Computed values

[r2SCAN] Pt7Au in Fm-3m: density = 20.89 g/cm³, mean distance to the nearest neighbour = 2.800 Å, lattice constant a = 7.921 Å, mean distance from the Au site to its 12 nearest neighbours = 2.800 Å
[r2SCAN] intermetallic CuCoZnGa in F-43m, cubic: density = 8.622 g/cm³, mean distance to the nearest neighbour = 2.526 Å, lattice constant a = 5.833 Å, mean distance from the Cu site to its 8 nearest neighbours = 2.526 Å
[HSE06] RbKAgAs (rubidium potassium silver arsenide) in P2₁/m, monoclinic: density = 3.970 g/cm³, mean distance to the nearest neighbour = 3.016 Å, lattice constant a = 6.425 Å, lattice constant b = 6.183 Å, lattice constant c = 6.682 Å, β of the conventional cell = 104.4 °
[r2SCAN] RbKAgRhH6 in P3m1: density = 3.608 g/cm³, mean distance to the nearest neighbour = 1.967 Å, lattice constant a = 5.847 Å, lattice constant c = 5.307 Å, mean distance from the Ag site to its 6 nearest neighbours = 2.187 Å
[r2SCAN] InBr₂I in P6₃/mmc, hexagonal: density = 3.487 g/cm³, mean distance to the nearest neighbour = 2.876 Å, lattice constant a = 5.087 Å, lattice constant c = 17.07 Å, mean distance from the In site to its 6 nearest neighbours = 3.315 Å
[HSE06] Li2PbSe2 in P-3m1: density = 5.537 g/cm³, mean distance to the nearest neighbour = 2.693 Å, lattice constant a = 4.299 Å, lattice constant c = 7.103 Å, mean distance from the Li site to its 7 nearest neighbours = 2.799 Å
[r2SCAN] Ca₂Al₃InO₈ (calcium aluminum indium oxide) in Pm, monoclinic: density = 4.261 g/cm³, mean distance to the nearest neighbour = 1.987 Å, lattice constant a = 5.773 Å, lattice constant b = 3.848 Å, lattice constant c = 7.241 Å, β of the conventional cell = 101.9 °
[r2SCAN] intermetallic NbRh₂Zn in P4/mmm, tetragonal: density = 10.40 g/cm³, mean distance to the nearest neighbour = 2.641 Å, lattice constant a = 2.942 Å, lattice constant c = 6.714 Å, mean distance from the Nb site to its 12 nearest neighbours = 2.808 Å
[r2SCAN] TiCo2Ge in Fm-3m, +2% biaxial strain in the (110) plane: density = 7.893 g/cm³, mean distance to the nearest neighbour = 2.506 Å, shortest distance from Ge to its first shell of neighbours = 2.504 Å, longest distance from Ge to its first shell of neighbours = 2.566 Å, strain normal to the (110) plane = -1.373 %
[r2SCAN] intermetallic Sc₃Sn in P6₃/mmc, hexagonal: density = 4.618 g/cm³, mean distance to the nearest neighbour = 3.142 Å, lattice constant a = 6.417 Å, lattice constant c = 5.113 Å, mean distance from the Sc site to its 12 nearest neighbours = 3.186 Å
[HSE06] In₄Al₃Sb₇ (indium aluminum antimonide) in R3m, rhombohedral: density = 5.078 g/cm³, mean distance to the nearest neighbour = 2.732 Å, lattice constant a = 4.513 Å, lattice constant c = 77.46 Å, mean distance from the Sb site to its 4 nearest neighbours = 2.766 Å
[r2SCAN] Zr3Pd4BiAs3 in I222: density = 8.007 g/cm³, mean distance to the nearest neighbour = 2.622 Å, lattice constant a = 5.985 Å, lattice constant b = 6.302 Å, lattice constant c = 12.46 Å, mean distance from As to its 4 nearest neighbours = 2.644 Å
[r2SCAN] PbZnSeTe in R3m, rhombohedral: density = 5.943 g/cm³, mean distance to the nearest neighbour = 2.707 Å, lattice constant a = 4.344 Å, lattice constant c = 49.16 Å, mean distance from the Pb site to its 4 nearest neighbours = 2.997 Å
[r2SCAN] La4Se3SCl4 in Pm: density = 5.328 g/cm³, mean distance to the nearest neighbour = 2.963 Å, lattice constant a = 7.600 Å, lattice constant b = 4.348 Å, lattice constant c = 9.114 Å, β of the conventional cell = 90.22 °
[PBEsol] VFeSb (vanadium iron antimonide) in F-43m, cubic, uniaxially strained by +0.5% along [001]: density = 8.083 g/cm³, mean distance to the nearest neighbour = 2.480 Å, shortest distance from V to its first shell of neighbours = 2.480 Å, longest distance from V to its first shell of neighbours = 2.480 Å, mean transverse strain = -0.133 %
[r2SCAN] Sc3Pb in P63/mmc: density = 6.038 g/cm³, mean distance to the nearest neighbour = 3.192 Å, lattice constant a = 6.481 Å, lattice constant c = 5.173 Å, mean distance from the Pb site to its 12 nearest neighbours = 3.216 Å
[r2SCAN] NaHI2 in I4/mcm: density = 3.861 g/cm³, mean distance to the nearest neighbour = 2.302 Å, lattice constant a = 7.761 Å, lattice constant c = 7.933 Å, mean distance from the Na site to its 8 nearest neighbours = 3.488 Å
[r2SCAN] intermetallic Hf₄NbMo in Cmmm, orthorhombic: density = 12.31 g/cm³, mean distance to the nearest neighbour = 2.845 Å, lattice constant a = 4.887 Å, lattice constant b = 14.86 Å, lattice constant c = 3.354 Å, mean distance from Hf to its 12 nearest neighbours = 3.120 Å
[PBEsol] AlIn₂GaO₄F₄ in Cm, monoclinic: density = 4.819 g/cm³, mean distance to the nearest neighbour = 1.886 Å, lattice constant a = 11.72 Å, lattice constant b = 6.625 Å, lattice constant c = 4.139 Å, β of the conventional cell = 90.00 °
[r2SCAN] NiAs-type RhBi in P63/mmc: density = 12.32 g/cm³, mean distance to the nearest neighbour = 2.777 Å, lattice constant a = 4.131 Å, lattice constant c = 5.688 Å, mean distance from the Bi site to its 6 nearest neighbours = 2.777 Å [experiment: density = 12.5 g/cm³ (powder, 293 K, annealed at 250 C, immersion in CCl4), a = 4.089, c = 5.664 Å (NiAs type, 293 K)]
[HSE06] MgAlGaO₄ (magnesium aluminum gallium oxide) in Imma, orthorhombic: density = 4.442 g/cm³, mean distance to the nearest neighbour = 1.934 Å, lattice constant a = 5.762 Å, lattice constant b = 5.838 Å, lattice constant c = 8.223 Å, mean distance from Al to its 6 nearest neighbours = 1.927 Å
[r2SCAN] Cs₃Rb₂LiSb₂ (cesium rubidium lithium antimonide) in R-3m, rhombohedral: density = 3.847 g/cm³, mean distance to the nearest neighbour = 3.387 Å, lattice constant a = 6.389 Å, lattice constant c = 30.04 Å, mean distance from the Li site to its 2 nearest neighbours = 2.639 Å
[r2SCAN] double perovskite strontium aluminum tantalate in Fm-3m, cubic: density = 6.740 g/cm³, mean distance to the nearest neighbour = 2.088 Å, lattice constant a = 7.787 Å, mean distance from the Sr site to its 12 nearest neighbours = 2.753 Å [experiment: a = 7.795 Å (polycrystal)]
[r2SCAN] TaNb3P2N2 in Cm: density = 8.479 g/cm³, mean distance to the nearest neighbour = 2.324 Å, lattice constant a = 11.42 Å, lattice constant b = 3.063 Å, lattice constant c = 6.362 Å, β of the conventional cell = 104.7 °